When NbRu2Li in Fm-3m (on the lattice of NbRu2Zn) is calculated with r2SCAN, the bulk modulus is 168 GPa. We ran PBEsol on CaBeSbH in P3m1 and found that its bulk modulus is 56 GPa. We ran SevenNet-0 (machine-learned potential) on GaIn₃AlN₅ in R3m (with the lattice vectors of ScIn₃AlN₅) and found that its bulk modulus is 112 GPa. We ran LDA on WC in P6₃/mmc and found that its bulk modulus is 421 GPa. Experimentally, WC (P-6m2) has a bulk modulus of 411.8 GPa (powder, synchrotron XRD in a diamond anvil cell to 50 GPa).